Calculated properties

AgPd$_{6}$Hf (space group #65) (Cmmm order) was studied in PET-OMat-S (machine-learned potential), where its transverse elastic wave velocity in the polycrystal equals 2.110 km/s and its Debye temperature derived from elastic moduli equals 279.9 K.

Al$_{6}$Si$_{5}$ (space group #167) (at 10 GPa) was studied in PET-OMAD-S (machine-learned potential), where its volume equals 17.1 Å^3/atom.

Within rev-vdW-DF2, IrSeF (space group #156) (on the lattice of IrSF) is found to have a theoretical energy gap of 1.19 eV.

CaZnO2 (space group Pmmn) was studied in MACE-MPA-0 (machine-learned potential) (remark: without LO-TO splitting), where its top zone-centre optical mode equals 476 cm⁻¹.

Within HSE06, Fe7Re6 (space group R-3m) is found to have a density of states within about 0.4 eV of the Fermi energy of 0.542 states/eV per atom, a spin polarization around the Fermi energy of -22.90 % and a maximum local spin moment of 3.208 μB.

BaZrN2 (space group R-3m) (+1.6% biaxial strain in the (10-10) plane) was studied in r2SCAN, where its theoretical energy gap equals 0.00 eV. As measured, unstrained BaZrN2 (P4/nmm) has a band gap of 1.97 eV (polycrystal, optical absorption edge).

CaRuO4 (space group I41/a) was studied in SevenNet-0 (machine-learned potential) (remark: not the ground state), where its bulk modulus B$_{0}$ equals 78 GPa.

Within optB88-vdW, Bi$_{2}$LaLi$_{2}$Ag (space group #164) (remark: without LO-TO splitting) is found to have a top zone-centre optical mode of 335 cm⁻¹.

Within r²SCAN+D4, SrCu2O2 (space group I41/amd) is found to have a theoretical lowest direct band-gap energy E$_{dir}$ of 2.137 eV. In the lab, it shows a band gap of 3.2 eV (p-type).

Sc$_{5}$Sb$_{4}$Se (space group #87) (+0.75% uniaxial strain along [100]) was studied in PBEsol, where its density of states within about 0.2 eV of the Fermi energy equals 0.280 states/eV per atom, its elastic strain energy equals 0.498 meV/atom and its applied uniaxial stress (σ > 0 for tension) equals 0.937 GPa.

Nb2ZrSeTe5 (space group P3m1) (-2.4% biaxial strain in the (0001) plane) was studied in HSE06+D3(BJ), where its theoretical energy gap equals 0.00 eV.

orthorhombic BaSiO$_{3}$ (at 3 GPa) was studied in CHGNet 0.3.0 (machine-learned potential), where its volume equals 16.0 Å^3/atom.

Si$_{2}$CN$_{4}$ (space group #41) (-0.5% uniaxial strain along [010]) was studied in PBEsol, where its elastic strain energy equals 0.352 meV/atom and its applied uniaxial stress (σ > 0 for tension) equals -1.699 GPa.

Within HSE06, Rb2Au2SeS5 (space group C2) is found to have a formation energy of -0.51 eV per atom.

Within r2SCAN, SnCo$_{2}$Fe$_{2}$ (space group #166) is found to have a volume of 13.1 Å^3/atom.

Within vdW-DF-cx, Pb$_{5}$Se$_{5}$Te (space group #12) is found to have a theoretical energy gap of 0.00 eV.

Within r2SCAN, RhCo$_{4}$Ir$_{3}$ (space group #99) (at 6 GPa) is found to have a magnetization M of 1.11 μB/atom.

ordered Si$_{0.5}$Sn$_{0.5}$ (space group #156) was studied in PBEsol, where its hole effective mass (harmonic mean over directions) equals 0.101 mₑ.

SiI$_{3}$ (space group #148) was studied in HSE06+D3, where its a-axis lattice constant equals 7.398 angstrom, its lattice parameter c equals 23.15 angstrom, its D$_{calc}$ equals 3.712 g/cm³ and its mean nearest-neighbor separation equals 2.413 angstrom. As measured, it has a = 7.144, c = 22.213 Å (173 K, diffraction).

VO (space group #186) was studied in LDA (remark: doubtful: it includes the strain energy of another functional's geometry), where its energy per atom referenced to the R$\bar{3}$m structure equals 4.60 meV/atom.

Sn$_{3}$SeTe$_{2}$ (space group #139) (+1% uniaxial strain along [001]) was studied in r2SCAN, where its mean transverse strain ε$_{trans}$ equals -0.060 %.

Within r2SCAN, FeMnGe (space group #59) (at 4 GPa) is found to have a volume of 13.0 Å^3/atom.

Within PBEsol, RhCr (space group #166) (remark: not the ground state; doubtful) is found to have a polycrystalline longitudinal sound velocity of 6.873 km/s, a transverse elastic wave velocity in the polycrystal of 3.794 km/s and a Debye temperature derived from elastic moduli of 541.5 K.

Mo$_{8}$W$_{2}$Ta (space group #12) was studied in EAM (force field), where its volume equals 15.9 Å^3/atom.

Within r2SCAN, Cu$_{4}$CoSr (space group #187) is found to have a density of states within about 0.2 eV of the Fermi energy of 0.566 states/eV per atom, a spin polarization around the Fermi energy of -38.23 % and a maximum local spin moment of 1.641 μB.

Cu4AgSn (space group C2) was studied in r2SCAN, where its theoretical energy gap equals 0.00 eV.

Within TM, IrLa$_{2}$Ba (space group #166) (+0.5% biaxial strain in the (0001) plane) is found to have a volume of 39.6 Å^3/atom.

Within mBEEF, PtCoGeSi (space group #26) (remark: doubtful: it includes the strain energy of another functional's geometry) is found to have a formation energy of -0.53 eV per atom.

Within HSE06, In$_{8}$Al$_{2}$P$_{8}$BiSb (space group #6) is found to have a theoretical lowest direct band-gap energy E$_{dir}$ of 0.571 eV.

Within HSE06@PBE, AlGa$_{2}$AsP$_{2}$ (space group #20) is found to have a theoretical energy gap of 2.14 eV.

Within WC, Cu$_{2}$AgPTe$_{4}$ (space group #121) is found to have a C44 of 25.47 GPa, a ν (Hill average) of 0.364, a polycrystalline longitudinal sound velocity of 3.752 km/s, a transverse elastic wave velocity in the polycrystal of 1.736 km/s and a Debye temperature derived from elastic moduli of 193.8 K.

Co4AgAl5 (space group P4/mmm) was studied in r2SCAN, where its formation energy equals -0.45 eV per atom.